DFT results

crystal	space group	case	theory	remark	net moment [μB per atom]	experiment
Ta2Mo5Co	Pmmm	using the W2Mo5Co cell parameters	HISS	-	0.22	-
GdAgOSe	P4/nmm	using the LaAgOSe cell parameters	r2SCAN	-	1.75	-
Co4Ga	I4/m	-	TM	-	1.15	-
Sr2FeCuO4	C2/m	P = 4.5 GPa	AK13	-	0.00	-
KCoF3	P4/mmm	uniaxial [001] strain of +1.5%	LDA	-	0.00	-
Fe3Al2Si	P-3m1	-	TASK	doubtful	0.19	-
Fe3Pt12Al	P4/mmm	under biaxial strain of +0.75% in the (001) plane	PBEsol	-	0.29	-
RuCu5Pd3	Imm2	-	WC	-	0.15	-
Ni3Co	P63/mmc	-	optPBE-vdW	-	0.89	Ni3Co (alloy, Fm-3m): saturation moment per atom 0.9625 μB (magnetic induction)
CrPt5P	P4/mmm	spins parallel	v2-sregTM	-	0.47	-
Ba2NbMoO6	Fm-3m	P = 5 GPa	r2SCAN	not the ground state	0.28	-
Co3Pt2PdNi2	Pmmm	[001] axis strained by +2.4%, remaining dimensions unchanged	rSCAN	-	1.11	-
CeSeF	P63/mmc	-	LDA	-	0.33	-
Li2InNiF8	Cmmm	at 9 GPa	r2SCAN	-	0.08	-
LaGdO3	P2/c	-	PBEsol	-	1.40	-
TiAlO3	Pnma	under biaxial strain of +1.5% in the (001) plane	r2SCAN	-	0.20	-
UNiGa5	P4/mmm	-	TM	not the ground state; doubtful	0.24	-
ScIrCoGe	F-43m	P = 20 GPa	HSE06	-	0.25	-
RuFeIr6	P4/mmm	-	r2SCAN	-	0.00	-
Fe2ZnSi	P4/mmm	uniaxial [001] strain of +3%	TPSS	-	0.37	-
CrAg3	Pm-3m	-	r2SCAN+rVV10	-	1.16	-
NbCo2Ir	Fm-3m	-	LDA	-	0.40	-
Nb2Co	P-3m1	under biaxial strain of -2% in the (0001) plane	PBEsol	-	0.31	-
VSn4S8Se2	P3m1	-	rev-vdW-DF2	-	0.07	-
MnPt2Co3	C2/m	-	HSE06	doubtful: the cell isn't fully relaxed	1.91	-
FeRhNi6	Fmmm	-	r2SCAN	-	1.03	-
Ca3NiN3	Cmcm	-	HSE06	-	0.14	-
Cr2FeGaN	P4/mmm	-	rMS-RPBEl	-	0.75	-
Co8Ag	I4/mmm	-	r2SCAN	-	1.67	-
Dy2Pd3ZnSi4	P-4m2	-	PBEsol	-	0.94	-
PtFePdNi	P2/m	-	WC	-	1.08	-
Tl2FeFCl3	Immm	-	r2SCAN+rVV10	not the ground state	0.57	-